DFT results

The (10-10) surface of wurtzite AlN [P63mc] (5.4 Å film) was studied in DFT-LDA, where its CBM depth below vacuum equals 3.3 eV. Measurements on AlN (P63mc) find an electron affinity of 1.9 eV.
Within DFT (PBE), 4H-copper(101̄0) surface (film 6.7 angstroms in thickness) (remark: doubtful: the k-mesh, or the interpolation on it, may be too coarse) is found to have a density of electronic states g(E) within roughly 0.2 eV on either side of the Fermi level of 0.381 states/eV per atom.
Within PET-MAD-S 1.6 (machine-learned potential), the Ba_La defect in LaLiSb₂ [#129] (1 out of 8) is found to have a substitution energy E_sub of 0.8 eV.
Within DFT (PBEsol), Ca₂SrF₆ [#139] is found to have a K0 of 82 GPa.
Within PET-OMat-S (machine-learned potential), a (010) slab of emplectite (BiCuS₂) (film 5.8 angstroms in thickness) is found to have a surface energy σ of 0.3 J m-2.
A sheet of WSeS [C2/m] (3 layers) was studied in HSE06@PBE, where its VBM depth below vacuum equals 5.2 eV.
The (001) surface of tetragonal LaC2 [I4/mmm] (9.8 Å film) was studied in r2SCAN meta-GGA, where its average nearest-neighbour interatomic distance equals 1.709 Å, its film thickness t from the outermost nuclear positions equals 7.821 Å and its shortest interatomic distance d_min equals 1.282 Å.
Within DFT-LDA, ordered Sc₂In₀.₅Ga₀.₅ [#187] is found to have a mean atomic volume of 20 Å³ per atom.
A nanosheet of FeMnCl₄ [#12] (1L nanosheet) was studied in DFT-LDA, where its net magnetization equals 1.5 μB per atom.
The neutral V_Se defect in FeKSe₂ [#15] (32-atom cell, chemical potentials of the pure elements) was studied in DFT (PBEsol), where its formation energy E_f equals 2.1 eV.
AlScBr₆ [#148] was studied in DFT (PBE), where its calculated E_gap equals 2.1 eV.
The neutral V_Bi defect (site 1 of 3) in trigonal platinum dibismuthide [#157] (27-atom supercell) was studied in r2SCAN meta-GGA, where its average outward relaxation of the first-neighbor shell around the defect equals -0.088 Å and its maximum host-atom displacement equals 0.135 Å.
Within DFT (PBEsol), a (100) slab of Ta₂Si (ditantalum silicide) [#140] (film 9.2 angstroms in thickness) is found to have a surface energy σ of 3.4 J m-2.
Within PBE+D3(BJ), ScSbSeTe₂ [#160] is found to have a mean atomic volume of 28 Å³ per atom.
Within PBE+D3(BJ), a nanosheet of GaIn₃TeSe₃ [#8] (2-layer stack) (remark: doubtful) is found to have a VBM depth below vacuum of 5.7 eV.
InSc₂N₃(110) surface [#139] (film 6.7 angstroms in thickness) was studied in LDA (VWN) (remark: doubtful: it includes the strain energy of another functional's geometry), where its surface energy σ equals 1.3 J m-2.
A (10-10) film of NiTe (about 10 Å thick) was studied in DFT (PBE), where its work function equals 4.6 eV.
Within vdW-DF-C09, the Fe_Co defect in Al₄Cu₂CoIr [#35] (1 out of 4) is found to have a density of electronic states g(E) within roughly 0.4 eV on either side of the Fermi level of 0.131 states/eV per atom.
A nanosheet of beta-gallium monosulfide (2-layer stack) was studied in revPBE+D3(BJ), where its CBM depth below vacuum equals 3.7 eV.
BaSiN₂ [#64] was studied in SevenNet-0 (machine-learned potential), where its mean atomic volume equals 16 Å³ per atom. In experiments on it, the volume is 15.09 Å³/atom (150 K, diffraction).
The Nb_W defect in WRuO₅ [#51] (1 out of 4) was studied in r2SCAN meta-GGA, where its lattice parameter a equals 6.934 Å, its length of lattice vector b equals 3.738 Å, its cell parameter along the c axis equals 6.221 Å, its mean dopant-site bond length (CN = 5) equals 1.938 Å and its volume change per atom equals 0.768 %.
In₃PAsSb(100) surface [#44] (film 8.7 angstroms in thickness) was studied in PET-OMat-S (machine-learned potential), where its surface energy σ equals 0.4 J m-2.
The Ga_Al defect in ordered In₀.₅Al₀.₅P [#115] (1 out of 8) was studied in MACE-MPA-0 (machine-learned potential), where its substitution energy E_sub equals 0.5 eV.
Ge (germanium) was studied in PET-MAD-S 1.6 (machine-learned potential), where its aggregate compressional wave velocity VP equals 4.532 km/s, its aggregate shear-wave velocity VS equals 2.617 km/s and its Debye temperature (elastic) equals 304.1 K. Experiment gives it a longitudinal speed of sound of 5.295 km/s (cubic, 0 K), a transverse speed of sound of 3.26 km/s and a Debye temperature of 366 K (cubic, 300 K).
The H_O defect in OsO₃ (osmium(VI) oxide) [#221] (1 out of 24) was studied in DFT (PBE) (remark: doubtful), where its substitution energy E_sub equals 2.4 eV.
The Sb_S defect (next to 3 Nb) in SnNbS₄ [#164] (6.25% Sb doping) was studied in PBE+D3(BJ), where its density of electronic states g(E) within roughly 0.4 eV on either side of the Fermi level equals 0.312 states/eV per atom.
BAlN₂(010) surface [#31] (film 5.0 angstroms in thickness) was studied in RPBE, where its work function equals 4.5 eV.
Within PBE0, the Sb_Ti defect in Ti₃Si₃N₈ [#174] (1 out of 6) is found to have a calculated occupied-unoccupied gap of 0.000 eV.
In₅Sb₄Bi(100) surface [#44] (film 7.0 angstroms in thickness) was studied in MACE-MPA-0 (machine-learned potential), where its surface energy σ equals 0.4 J m-2.
AlV₂B₂ [#65] was studied in WC, where its density of electronic states g(E) within roughly 0.4 eV on either side of the Fermi level equals 0.859 states/eV per atom, its electron spin polarization in an energy window around EF equals 1.74 % and its highest spin magnetic moment among all atomic sites equals 0.347 Bohr magnetons.
TaPtSi2 [Pmn21] was studied in DFT (PBEsol), where its mean atomic volume equals 16 Å³ per atom.
The neutral Oᵢ defect in MgGeN₂ (magnesium germanium nitride) [#156] (+2% biaxial epitaxial strain on (0001) (ordered-phase indexing), 36-atom simulation cell) was studied in DFT (PBE), where its calculated largest Eg near the Fermi energy equals 0.243 eV and its calculated occupied-unoccupied gap equals 0.243 eV. As measured, MgGeN2 (Pna21) has a band gap of 4.28 eV (film, optical transmittance).